Simulation summary

SevenNet-0 (machine-learned potential) run on Mn₂SSe [R3̄m], (0001) plane strained biaxially by +4.5% finished: V/N = 19.7 Å³/atom
PW91 run on HgZn3S4 [P3m1] finished: theoretical minimum direct band gap = 0.874 eV
DFT-PBEsol run on Ti₂HfSr₃O₉ [P4/mmm], at 16 GPa finished: theoretical band gap = 1.87 eV
WC run on KLuS2 [R-3m] finished: ΔEf = -1.90 eV/atom
DFT-PBE run on Co2Cu [I4/mcm], at 3 GPa finished: V/N = 11.7 Å³/atom
DFT-PBE run on VWN2 [R-3m], on the lattice of TiWN2 finished: net magnetic moment μ = 0.31 Bohr magnetons per atom
DFT-HSE06 run on CrK₃F₇ [P4/mbm], (100)-layered antiferromagnetic order finished: theoretical band gap = 2.25 eV
MS2 run on ZrS2, sheet finished: CBM depth below vacuum = 5.23 eV
DFT-r2SCAN run on Zr₂Si₃C₃Sn₂ [P3m1], at 4 GPa finished: density of electronic states g(E) within roughly 0.2 eV on either side of the Fermi level = 0.484 states/eV per atom
vdW-DF-cx run on PbGeO3 [Pm-3m], -2% uniaxial strain along [001] finished: V/N = 11.6 Å³/atom; vs measured: unstrained PbGeO3 (R-3): volume 17.08 Å³/atom (293 K, diffraction)
DFT-PBEsol run on In2Ga3AlSb6 [Pmm2], +1.2% biaxial strain in the (100) plane (remark: doubtful) finished: E(ε) − E(0) = 2.433 meV per atom
rigid-ion Morse (force field) run on GeSi3O8 [C2], +1.6% uniaxial strain along [010], other dimensions held finished: E(ε) − E(0) = 0.510 meV per atom, uniaxial stress (+ tensile, − compressive) = 0.715 GPa
DFT-PBE run on Ni₃CoSi₈ [R3̄m], (0001) plane strained biaxially by -0.5% finished: V/N = 13.1 Å³/atom
PET-OMat-S (machine-learned potential) run on CuO [P4₂/mmc], (001) plane strained biaxially by +1.5% finished: wavenumber of the lowest-lying optical phonon at the Brillouin zone centre (negative if imaginary) = 167.5 cm⁻¹
revTPSS run on NbRhCoAg [Pmmm], +2% biaxial strain in the (001) plane finished: density of electronic states g(E) within roughly 0.2 eV on either side of the Fermi level = 0.272 states/eV per atom, Fermi velocity averaged over the Fermi surface = 3.671 10⁵ m/s
GLLB-SC run on AlIn₂PAs₂ [Cm] finished: theoretical minimum direct band gap = 1.672 eV
DFT-r2SCAN run on ZnS [P3m1], (0001) plane strained biaxially by -2.4% finished: unit-cell edge length a = 3.718 angstrom, lattice parameter c = 25.27 angstrom, mass per unit volume = 4.280 g cm⁻³, ⟨dNN⟩ = 2.304 angstrom, distance from sulfur to the closest atom in its first coordination shell = 2.304 angstrom, d_max from S to its first coordination shell = 2.323 angstrom; vs measured: unstrained ZnS (wurtzite, P63mc): density 4 g/cm³ (293 to 298 K)
DFT (LDA) run on cubic Laves phase NaAu₂ finished: density of electronic states g(E) within roughly 0.2 eV on either side of the Fermi level = 0.234 states/eV per atom
DFT-PBEsol run on KLaTi2O6 [Amm2] finished: V/N = 11.8 Å³/atom
DFT-PBEsol run on wurtzite AlN [P63mc], -1.6% biaxial strain in the (10-10) plane finished: directionally averaged hole effective mass (harmonic mean) = 0.655 m₀, E(ε) − E(0) = 6.676 meV per atom, direction-averaged in-plane stress σip (positive for tension) = -6.458 GPa
DFT-PBEsol run on B33 ZrNi [Cmcm], at 5 GPa finished: density of electronic states g(E) within roughly 0.2 eV on either side of the Fermi level = 0.706 states/eV per atom, Fermi velocity averaged over the Fermi surface = 3.197 10⁵ m/s, m.p. = 1439 K; vs measured: ZrNi (Cmcm) at ambient pressure: melting point 1533 K (quoted from the Ni-Zr phase diagram)
DFT-r2SCAN run on Ni₃RuSi₄ [Pm] (remark: doubtful: it includes the strain energy of another functional's geometry) finished: ΔEf = -0.52 eV/atom
GFN1-xTB (tight binding) run on AlB7P8 [P-6m2], at 6 GPa finished: V/N = 14.5 Å³/atom
GFN1-xTB (tight binding) run on rock-salt InN finished: G_VRH = 72.00 GPa, E_VRH = 180.9 GPa, second-order elastic constant C11 = 288.3 GPa, second-order elastic constant C12 = 41.67 GPa, second-order elastic constant C44 = 49.45 GPa, polycrystalline Poisson's ratio ν (Hill average) = 0.257
rev-vdW-DF2 run on PbSnSTe [Pmn2₁], (010) plane strained biaxially by -2% finished: theoretical band gap = 0.00 eV
PBE+U run on VCoTl₂F₇ [Imma] finished: ΔEf = -2.58 eV/atom
DFT-PBE run on MoHfO₅ [Pm] finished: unit-cell edge length a = 3.965 angstrom, lattice parameter b = 3.796 angstrom, lattice parameter c = 6.564 angstrom, mass per unit volume = 6.037 g cm⁻³, ⟨dNN⟩ = 1.889 angstrom, conventional unit-cell parameter β = 99.34 deg
r2SCAN+D3(BJ) run on PbGeP₂ [P3m1], (0001) plane strained biaxially by -1.2% finished: (0001) out-of-plane strain = 0.404 %
DFT-r2SCAN run on Ca2MnSi2O7 [P-421m] finished: net magnetic moment μ = 0.00 Bohr magnetons per atom
MACE-MPA-0 (machine-learned potential) run on ScGa2AlO6 [Cm], -0.75% biaxial strain in the (100) plane finished: V/N = 10.6 Å³/atom
PET-OMat-S (machine-learned potential) run on Sn₂GeSi [P3m1] finished: bulk modulus B = 48 GPa
PET-OMat-S (machine-learned potential) run on ZnCdO₂ [P3m1], -1.5% [0001] uniaxial strain finished: V/N = 14.6 Å³/atom